Computed values

With DFT-r2SCAN, we obtain for V8MoCr2 (C2/m) a mean atomic volume of 13.1 Å³ per atom.
With DFT-r2SCAN, we obtain for Be3N2 (P6_3/mmc) a mean atomic volume of 6.8 Å³ per atom. When Be3N2 (Ia-3) is measured, the volume is 6.75 Å³/atom (diffraction).
Calculations on cordierite (Mg2Al4Si5O18) with DFT-r2SCAN yield a mean atomic volume of 13.4 Å³ per atom. Measurements on Mg2Al4Si5O18 (Cccm) find a volume of 13.36 Å³/atom (diffraction).
With DFT-r2SCAN, we obtain for CuSbSe (Pbcn) a mean atomic volume of 24.8 Å³ per atom.
Calculations on Ca2Ta2O7 (Cmcm) with DFT-r2SCAN yield a mean atomic volume of 13.4 Å³ per atom. Experimentally, Ca2Ta2O7 (Fd-3m) has a volume of 12.67 Å³/atom (diffraction).
Calculations on RbCrF6 (R-3) with r2SCAN+U yield a mean atomic volume of 14.9 Å³ per atom.
With DFT-PBEsol, we obtain for Zr2AlN (P6_3/mmc) a mean atomic volume of 16.1 Å³ per atom.
With DFT-r2SCAN, we obtain for Mn2Co4GaGe (R-3m) a mean atomic volume of 11.4 Å³ per atom.
Calculations on Ga3VO7 (R3m) with r2SCAN+U yield a mean atomic volume of 11.9 Å³ per atom.
With DFT-r2SCAN, we obtain for Mg5Se4S (R-3m) a mean atomic volume of 19.9 Å³ per atom.
With DFT-r2SCAN, we obtain for Ba2HfO4 (I4/mmm) a mean atomic volume of 16.7 Å³ per atom.
Calculations on HgSnBi2 (Pmmn) with r2SCAN+rVV10 yield a mean atomic volume of 29.1 Å³ per atom.
With DFT-r2SCAN, we obtain for Ruddlesden-Popper K3Co2F7 a mean atomic volume of 14.5 Å³ per atom.
Calculations on A15 V3Pd with DFT-r2SCAN yield a mean atomic volume of 13.8 Å³ per atom. When it is measured, the volume is 14.07 Å³/atom (diffraction).
With DFT-r2SCAN, we obtain for chalcopyrite CdGeP2 (I-42d) a mean atomic volume of 22.5 Å³ per atom. In experiments on it, the volume is 22.15 Å³/atom (diffraction).
With DFT-PBEsol, we obtain for LaCr2Si2C (P4/mmm) a mean atomic volume of 14.1 Å³ per atom.
Calculations on orthorhombic Ni2Si with DFT-r2SCAN yield a mean atomic volume of 10.7 Å³ per atom. In the lab, Ni2Si (Pnma) shows a volume of 10.87 Å³/atom (diffraction).
With DFT-r2SCAN, we obtain for Na2AgP (Cmcm) a mean atomic volume of 21.5 Å³ per atom.
Calculations on ThNi2B2 (C2/c) (no spin) with DFT-r2SCAN yield a mean atomic volume of 12.8 Å³ per atom.
With r2SCAN+rVV10, we obtain for Li5Zr3Se8 (R-3m) a mean atomic volume of 20.1 Å³ per atom.
With DFT-r2SCAN, we obtain for orthorhombic MnNiGe (Pnma) a mean atomic volume of 13.2 Å³ per atom.
Calculations on Ga4GeSb2Se (I-42m) with r2SCAN+rVV10 yield a mean atomic volume of 26.0 Å³ per atom.
Calculations on CsBaBi (Pnma) with r2SCAN+rVV10 yield a mean atomic volume of 49.4 Å³ per atom.
Calculations on V3Zn2N (P4132) with DFT-r2SCAN yield a mean atomic volume of 11.6 Å³ per atom.
With DFT-r2SCAN, we obtain for GdCo4Sn6 (I-42m) a mean atomic volume of 18.9 Å³ per atom.
Calculations on Hf2CoAs (P21/m) with DFT-r2SCAN yield a mean atomic volume of 17.1 Å³ per atom.
With r2SCAN+U, we obtain for MgHgO2 (R-3m) a mean atomic volume of 13.3 Å³ per atom.
With r2SCAN+U+rVV10, we obtain for beta-Co2P2O7 a mean atomic volume of 10.7 Å³ per atom. Experimentally, it has a volume of 11.36 Å³/atom (298 K, diffraction).
Calculations on MgIn2SnN4 (I-42m) with DFT-r2SCAN yield a mean atomic volume of 14.8 Å³ per atom.
Calculations on C15 HfW2 with DFT-r2SCAN yield a mean atomic volume of 18.2 Å³ per atom. Experiment gives it a volume of 18.16 Å³/atom (diffraction).
Calculations on pyrochlore Y2V2O7 with r2SCAN+U yield a mean atomic volume of 11.4 Å³ per atom.
Calculations on Cs2V5O13 (I4mm) with r2SCAN+U yield a mean atomic volume of 17.9 Å³ per atom.